compound  symmetry  system  experiment  method  result
monoclinic NaSbS2  Pc, no. 7  -  NaSbS2 (alloy, Fm-3m): smallest direct gap = 2.0 eV (film, optical absorption)  HSE06 hybrid DFT  computed minimum vertical gap between the valence and conduction bands 1.23 eV
Mg4Fe2TiO8  I4/mmm  -  -  HSE06 hybrid DFT  E_f -2.52 eV atom⁻¹
monoclinic NaLiN6  C2/m, no. 12  compare: mixture  -  RPBE against the same mixture  ΔE_RPBE vs. competing-phase mixture 51 meV atom⁻¹
cubic AlSrRbF6  F-43m, no. 216  -  -  r2SCAN meta-GGA  computed minimum vertical gap between the valence and conduction bands 8.33 eV
trigonal AlBe4Cr  P3m1, no. 156  -  -  GGA-PBEsol  magnetic moment 0.15 μ_B/atom
tetragonal Al2MnTe4  I-4, no. 82  -  -  HSE06 hybrid DFT  HSE06 band gap reduction on ferromagnetic spin alignment 0.42 eV; Eg (HSE06, FM) 2.12 eV
Fr2MnTeO6  P-6m2  -  -  r2SCAN+U  site magnetic moment (max.) 2.55 Bohr magnetons; magnetisation μ0M 0.00 T; energetic preference for ferromagnetism over the lowest-lying alternative ordering -102 meV per magnetic atom
MnRuAs  P4/nmm  -  MnRuAs (P-62m): volume = 14.76 Å³/atom (diffraction)  r2SCAN meta-GGA  atomic volume 15.9 Å3/atom
cubic ZnNi3C  Pm-3m, no. 221  -  -  r2SCAN meta-GGA  magnetic moment 0.00 μ_B/atom
(H3O)KSO4  P21/c  -  -  r2SCANh  atomic volume 11.2 Å3/atom
tetragonal Fe4Th3Ge4  I4/mmm, no. 139  -  -  r2SCAN meta-GGA  mass per unit volume 9.42 g/cc; formation energy with respect to competing phases 114 meV atom⁻¹; E_coh per atom 5.14 eV atom⁻¹; density of states at the Fermi level 0.46 per eV per atom
trigonal SnBiBaTlTe5  P3m1, no. 156  -  -  r2SCAN+rVV10  computed VBM–CBM gap 0.00 eV
monoclinic OsLi4O5  C2/c, no. 15  -  -  r2SCAN meta-GGA  magnetic moment 0.00 μ_B/atom
trigonal Al2Eu3F12  P-3, no. 147  -  -  GGA-PBE  computed VBM–CBM gap 0.31 eV
tetragonal PbIF  I4/mmm, no. 139  -  -  r2SCAN+rVV10  E_f -1.66 eV atom⁻¹
hexagonal Bi2MnTm6  P-62m, no. 189  -  -  r2SCAN meta-GGA  modulus of rigidity 34 GPa; elastic modulus (E) 86 GPa
L21 GaCu2Sc  -  -  -  GGA-PBE  computed VBM–CBM gap 0.00 eV
triclinic WLuO4  P-1, no. 2  -  -  HSE06 hybrid DFT  computed minimum vertical gap between the valence and conduction bands 1.98 eV
cubic Fe5AgO8  F-43m, no. 216  -  -  r2SCAN+U  E_f -1.43 eV atom⁻¹
Ni6GaP2  P-62m  -  -  r2SCAN meta-GGA  magnetic moment 0.00 μ_B/atom
hexagonal ZrOSe  P-6m2, no. 187  -  -  HSE06+D3  computed VBM–CBM gap 0.66 eV
hexagonal TiYSeS  P63mc, no. 186  -  -  GGA-PBE  magnetic moment 0.00 μ_B/atom
orthorhombic FeMnCsSb2  Cmmm, no. 65  -  -  r2SCAN meta-GGA  E_f -0.30 eV atom⁻¹
orthorhombic GaHf  Cmcm, no. 63  -  -  r2SCAN meta-GGA  computed VBM–CBM gap 0.00 eV
ω-Ti(20-21)  -  -  Ti (P63/mmc): mean surface energy = 1.7 J/m²  r2SCAN meta-GGA  surface energy 2.11 J m⁻²
antifluorite PbMg2  -  -  shear modulus = 28.3 GPa, Young's modulus = 68.2 GPa  r2SCAN+rVV10  modulus of rigidity 33 GPa; elastic modulus (E) 80 GPa
tetragonal Cu2LuO4  I41/a, no. 88  -  -  r2SCAN meta-GGA  mass per unit volume 8.26 g/cc; formation energy with respect to competing phases -66 meV atom⁻¹; E_coh per atom 5.24 eV atom⁻¹
rhombohedral CrTlS2  R3m, no. 160  -  -  r2SCAN meta-GGA  mass per unit volume 6.42 g/cc; E_coh per atom 3.71 eV atom⁻¹
orthorhombic BeNiW  Cmcm, no. 63  -  -  r2SCAN meta-GGA  compression modulus 261 GPa
V6FeRh  Pm-3  -  -  r2SCAN meta-GGA  E_f -0.22 eV atom⁻¹
B4 MgS  -  -  MgS (Fm-3m): cohesive energy = 185 kcal/mol, or 4.01 eV per atom (298 K); MgS (cubic, Fm-3m): density = 2.68 g/cm³ (298 K)  r2SCAN+rVV10  mass per unit volume 2.08 g/cc; formation energy with respect to competing phases 49 meV atom⁻¹; E_coh per atom 4.10 eV atom⁻¹
trigonal FeLaTeO6  P312, no. 149  -  -  r2SCAN+U  site magnetic moment (max.) 4.02 Bohr magnetons; magnetisation μ0M 0.00 T; energetic preference for ferromagnetism over the lowest-lying alternative ordering -2 meV per magnetic atom